First-principles data

DFT-r2SCAN gives SnMgP in P4/nmm a formation energy of -0.31 eV per atom.
DFT-PBEsol predicts that Zn₂MgSSe₂ in I-4m2 has a lattice constant a of 3.973 Å, a lattice constant c of 17.06 Å, a density of 4.255 g/cm³ and a mean distance to the nearest neighbour of 2.414 Å.
DFT-HSE06 gives ScYP₂O₈ in I-4m2 (remark: doubtful: it includes the strain energy of another functional's geometry) an energy of mixing from YPO4 and ScPO4 in the I41/amd structure of 18.53 meV/atom.
DFT-r2SCAN gives AlRu₃ in Fm-3m a density of states within about 0.2 eV of the Fermi level of 0.848 states/eV per atom, a mean Fermi velocity of 2.613 10⁵ m/s, a spin polarisation near the Fermi level of 50.68 % and a largest spin moment on one atom of 1.617 μB.
PET-OMat-S (machine-learned potential) predicts that AuAg2Pd in P-6m2 has a lowest optical phonon at the zone centre (negative if imaginary) of 36.34 cm⁻¹.
When Li3Sb (Fm-3m) is measured, the band gap is 1.25 eV (β). GW (G₀W₀@PBE) predicts that β-lithium antimonide has a calculated band gap of 1.42 eV.
When BaF2 (Fm-3m) at ambient pressure is measured, the band gap is 10.5 eV. HSE06@PBE predicts that fluorite-type barium fluoride (at 4 GPa) has a calculated band gap of 9.17 eV.
DFT-PBEsol predicts that Al₂CuRu in P4/mmm has a calculated band gap of 0.00 eV.
CHGNet 0.3.0 (machine-learned potential) predicts that GaBNP in P3m1 (+1.5% biaxial strain in the (0001) plane) has an energy relative to the unstrained cell of 3.539 meV/atom and a mean in-plane stress, positive in tension of 2.998 GPa.
As measured, unstrained In2Au (Fm-3m) has a resistivity of 6.3 μΩ cm (273 K). DFT-r2SCAN gives fluorite-type In₂Au (+3% biaxial strain in the (111) plane) a lowest optical phonon at the zone centre (negative if imaginary) of 101.0 cm⁻¹, a resistivity from phonons at 300 K (in the basal plane) of 9.602 μΩ cm, a resistivity from phonons at 300 K (along c) of 9.631 μΩ cm, an electron-phonon coupling constant λ of 0.481 and an electrons' mean free path at 300 K of 12.67 nm.
In the lab, unstrained ZrO2 (P42/nmc) shows a volume of 11.16 Å³/atom (diffraction). DFT-PBE gives zirconium oxide in P4₂/nmc (+1% uniaxial strain along [110]) a volume of 11.5 Å³ per atom.
DFT-PBE gives A15 GaNb₃ in Pm-3n a density of states within about 0.2 eV of the Fermi level of 1.540 states/eV per atom.
DFT-PBEsol gives TaHfN in P4/nmm (remark: without LO-TO splitting) a highest zone-center phonon frequency of 523 cm⁻¹.
As measured, CaB6 (Pm-3m) has a bulk modulus of 170 GPa (powder, synchrotron XRD in a diamond anvil cell at room temperature). DFT-PBE predicts that calcium hexaboride in Pm-3m has a bulk modulus of 150 GPa.
PW91 gives IrO2 in P42/mnm a density of states within about 0.2 eV of the Fermi level of 0.475 states/eV per atom.
DFT-PBEsol gives ordered Sn₀.₂₅Si₀.₇₅O₂ in Immm a hole mass (harmonic mean over directions) of 1.316 m_e, a shear modulus (Hill average) of 149.6 GPa, a Young's modulus (Hill average) of 375.6 GPa, a highest zone-centre vibration of the computed cell of 911.7 cm⁻¹, a Poisson's ratio (Hill average) of 0.256 and a longitudinal speed of sound in a polycrystal of 9.431 km/s.